Calculated properties

Mo2S2SeTe (P2_1/m) | PET-OMat-S (machine-learned potential) (remark: doubtful: it relaxed to a cell whose proportions differ from the given one's by over 8%; without LO-TO splitting) | highest phonon wavenumber at q = 0 (without LO–TO splitting) 438 cm-1
Gd2HgPtAl8Ge4 (C2/m) | SevenNet-l3i5 (machine-learned potential) (remark: without LO-TO splitting) | highest phonon wavenumber at q = 0 (without LO–TO splitting) 314 cm-1
L12 LaSn3 (Pm-3m) | MACE-MPA-0 (machine-learned potential) (remark: without LO-TO splitting) | highest phonon wavenumber at q = 0 (without LO–TO splitting) 127 cm-1
Nd3Pt2In3 (P-62m) | SevenNet-0 (machine-learned potential) (remark: without LO-TO splitting) | highest phonon wavenumber at q = 0 (without LO–TO splitting) 133 cm-1
Al2TeSe (P-6m2) | rev-vdW-DF2 (remark: without LO-TO splitting) | highest phonon wavenumber at q = 0 (without LO–TO splitting) 440 cm-1
CO2 (Pnma) | HSE06+D3 (remark: without LO-TO splitting) | highest phonon wavenumber at q = 0 (without LO–TO splitting) 2479 cm-1 [measured: CO2 (alpha-CO2 (cubic), Pa-3): highest zone-centre phonon = 2344 cm⁻¹ (film, 65 K, infrared transmission spectroscopy)]
TiInBr6 (R-3) | SevenNet-l3i5 (machine-learned potential) (remark: without LO-TO splitting) | highest phonon wavenumber at q = 0 (without LO–TO splitting) 197 cm-1
Fe5Co2Ni5 (C2/m) | GGA-PBEsol (remark: without LO-TO splitting) | highest phonon wavenumber at q = 0 (without LO–TO splitting) 300 cm-1
Mg6S2SeTe3 (P3m1) | PET-OMat-S (machine-learned potential) (remark: without LO-TO splitting) | highest phonon wavenumber at q = 0 (without LO–TO splitting) 369 cm-1
SrP6 (Pm-3m) | GGA-PBEsol (remark: without LO-TO splitting) | highest phonon wavenumber at q = 0 (without LO–TO splitting) 505 cm-1
La2Zr2O7 (P2_1) | r²SCAN (remark: without LO-TO splitting) | highest phonon wavenumber at q = 0 (without LO–TO splitting) 756 cm-1
Y2Hf3NbRh6 (I4mm) | PET-OMat-S (machine-learned potential) (remark: without LO-TO splitting) | highest phonon wavenumber at q = 0 (without LO–TO splitting) 181 cm-1
CaAg6Sn2 (P4/mmm) | GGA-PBEsol (remark: without LO-TO splitting) | highest phonon wavenumber at q = 0 (without LO–TO splitting) 188 cm-1
Sc2Ni11AuIn2 (I4/mmm) | PET-OMat-S (machine-learned potential) (remark: without LO-TO splitting) | highest phonon wavenumber at q = 0 (without LO–TO splitting) 294 cm-1
AgAuGaBO4 (I-4) | SevenNet-l3i5 (machine-learned potential) (remark: without LO-TO splitting) | highest phonon wavenumber at q = 0 (without LO–TO splitting) 829 cm-1
zavaritskite (BiOF) (P4/nmm) | r²SCAN (remark: without LO-TO splitting) | highest phonon wavenumber at q = 0 (without LO–TO splitting) 476 cm-1
Ca8Rh (Fm-3m) | DFT-LDA (remark: without LO-TO splitting) | highest phonon wavenumber at q = 0 (without LO–TO splitting) 235 cm-1
Lu2TeS (R3m) | optB88-vdW (remark: without LO-TO splitting) | highest phonon wavenumber at q = 0 (without LO–TO splitting) 294 cm-1
Mg8TiSi3O16 (Pm) | rigid-ion Morse (force field) (remark: without LO-TO splitting) | highest phonon wavenumber at q = 0 (without LO–TO splitting) 899 cm-1
Cu4Lu4Se7S (Imm2) | PET-MAD-S 1.6 (machine-learned potential) (remark: without LO-TO splitting) | highest phonon wavenumber at q = 0 (without LO–TO splitting) 311 cm-1
Sc4CoCu3 (P4/mmm) | MACE-MPA-0 (machine-learned potential) (remark: without LO-TO splitting) | highest phonon wavenumber at q = 0 (without LO–TO splitting) 203 cm-1
Sc4ZrO (C2/c) | SevenNet-0 (machine-learned potential) (remark: without LO-TO splitting) | highest phonon wavenumber at q = 0 (without LO–TO splitting) 302 cm-1
Tl6AlGaPtO8 (F-43m) | MACE-MPA-0 (machine-learned potential) (remark: without LO-TO splitting) | highest phonon wavenumber at q = 0 (without LO–TO splitting) 556 cm-1
Nb6AgAu3 (Amm2) | GGA-PBEsol (remark: without LO-TO splitting) | highest phonon wavenumber at q = 0 (without LO–TO splitting) 247 cm-1